DFT results

Compound & Symmetry & Case & lab value & Functional & Remark & Result \\
\hline
TaAgCl$_6$ & R$\bar{3}$, no. 148 & ε$_{biax}$ = +1.5% in the (0001) plane & - & BEEF-vdW & - & calculated lowest direct bandgap 2.216 eV \\
iron digermanide & I4/mcm, no. 140 & - & - & r²SCAN+rVV10 & - & net magnetic moment μ 0.6 μB/atom \\
MgKRbH$_4$ & I4mm, no. 107 & - & - & r²SCAN+D3(BJ) & - & E$_{form}$ -0.4 eV atom⁻¹ \\
AlLiCs$_2$F$_6$ & P$\bar{3}$m1, no. 164 & - & - & DSH & - & calculated bandgap 13.3 eV \\
VCo & Pm$\bar{3}$m, no. 221 & - & - & TPSS & - & near-Fermi-level density of states (DOS, window half-width ≈ 0.4 eV) 0.970 states/eV per atom; near-E$_F$ spin polarization 64.18 %; maximum site-projected spin moment 1.292 μB \\
MoZrS$_4$ & Pmmn, no. 59 & - & - & SCAN & - & near-Fermi-level density of states (DOS, window half-width ≈ 0.4 eV) 0.537 states/eV per atom \\
titanium aluminide & Pnma, no. 62 & - & - & EAM (force field) & doubtful: it relaxed to a cell whose proportions differ from the given one's by over 8% & relative total energy (P4/mmm phase taken as zero) 38.51 meV per atom \\
TaBSe & R-3m & - & - & HSE06+D3(BJ) & - & calculated bandgap 0.0 eV \\
Al$_5$In$_2$N$_4$As$_3$ & R3m, no. 160 & - & - & HSE06 & - & near-Fermi-level density of states (DOS, window half-width ≈ 0.4 eV) 0.158 states/eV per atom \\
RhAuMg$_2$ & P4/mmm, no. 123 & - & - & r²SCAN & - & volume per atom 16 Å3/atom \\
Bi$_4$As$_2$Se$_3$ & P$\bar{3}$m1, no. 164 & uniaxial strain ∥ [1$\bar{1}$00]: -1% & - & SevenNet-l3i5+D3(BJ) (machine-learned potential) & without LO-TO splitting & highest optical phonon frequency at Γ 185 cm-1 \\
Zr3Co4Zn & R-3m & - & - & LDA & - & near-Fermi-level density of states (DOS, window half-width ≈ 0.2 eV) 0.852 states/eV per atom; near-E$_F$ spin polarization 2.45 %; maximum site-projected spin moment 0.487 μB \\
PtRh$_2$YB & P4/mmm, no. 123 & - & - & PET-OMat-S (machine-learned potential) & - & E$_{form}$ -0.8 eV atom⁻¹ \\
Ga$_5$InCa$_4$Si$_2$ & Imm2, no. 44 & - & - & r²SCAN+D3(BJ)-ATM & - & E$_{form}$ -0.5 eV atom⁻¹ \\
Ti$_2$Ba$_3$S$_7$ & I4/mmm, no. 139 & under 0.5 GPa & - & r²SCAN & - & volume per atom 24 Å3/atom \\
SrLiNaSiO$_4$ & I$\bar{4}$, no. 82 & ε$_{biax}$ = -3% in the (001) plane & - & HSE06 & - & calculated lowest direct bandgap 6.803 eV \\
ScInS2 & R3m & - & - & SG4 & without LO-TO splitting & highest optical phonon frequency at Γ 320 cm-1 \\
anti-NiAs-type niobium nitride & - & uniaxial strain ∥ [1$\bar{1}$00]: -0.75% & - & r²SCAN & - & lowest zone-center optical phonon frequency (negative if imaginary) 175.2 cm-1 \\
PtRu$_3$Sc$_2$ & R$\bar{3}$m, no. 166 & - & - & PBEsol & - & C33 344.4 GPa; C44 93.27 GPa; Hill-averaged Poisson ratio 0.330; longitudinal sound velocity v$_l$ (polycrystalline) 5.577 km/s; polycrystalline transverse sound velocity 2.812 km/s; Debye temperature Θ$_D$ from the average sound velocity 371.5 K \\
Pb3MgSe4 & R-3m & - & - & GFN1-xTB (tight binding) & - & volume per atom 24 Å3/atom \\
I$_4$BrF$_3$ & Imm2, no. 44 & - & - & HSE06+D3(BJ) & - & calculated bandgap 1.8 eV \\
HgZnAu$_4$Cd$_2$Ba$_2$ & C222, no. 21 & - & - & HSE06 & - & E$_{form}$ -0.5 eV atom⁻¹ \\
Bi$_4$Ir$_4$Se$_3$S & R3, no. 146 & - & - & PBEsol & - & lowest zone-center optical phonon frequency (negative if imaginary) 78.30 cm-1 \\
Au$_3$Na$_2$KSbP & R3m, no. 160 & - & - & PBEsol & without LO-TO splitting & highest optical phonon frequency at Γ 329 cm-1 \\
MgLa & Cmcm, no. 63 & at the lattice parameters of LaIn & - & r²SCAN & - & lowest zone-center optical phonon frequency (negative if imaginary) 44.96 cm-1 \\
InAsO4 & Cmmm & - & - & ωB97X & - & calculated bandgap 6.9 eV \\
MgPbS2 & C2/m & - & - & r²SCAN & - & volume per atom 22 Å3/atom \\
La2CdCuSi2 & P-6m2 & - & - & HSE06 & - & near-Fermi-level density of states (DOS, window half-width ≈ 0.2 eV) 0.596 states/eV per atom \\
potassium fluoride & Fm$\bar{3}$m, no. 225 & ε$_{biax}$ = +1.6% in the (111) plane & unstrained KF (Fm-3m): volume = 19.11 Å³/atom (diffraction) & PBEsol & - & volume per atom 19 Å3/atom \\
SnAgCu & P4/nmm, no. 129 & - & - & PBEsol & - & lowest zone-center optical phonon frequency (negative if imaginary) 57.37 cm-1; ab-plane electron-phonon resistivity at 300 K 7.188 μΩ-cm; e-ph resistivity at 300 K (I ∥ c) 9.390 μΩ-cm; electron-phonon coupling constant λ 0.385; electronic mean free path ℓ at 300 K 12.80 nm \\
B$_2$PSb & P$\bar{4}$m2, no. 115 & - & - & B3PW91 & - & calculated lowest direct bandgap 1.781 eV \\
Co3In2B2 & Cmmm & - & - & HSE06 & - & calculated bandgap 0.0 eV \\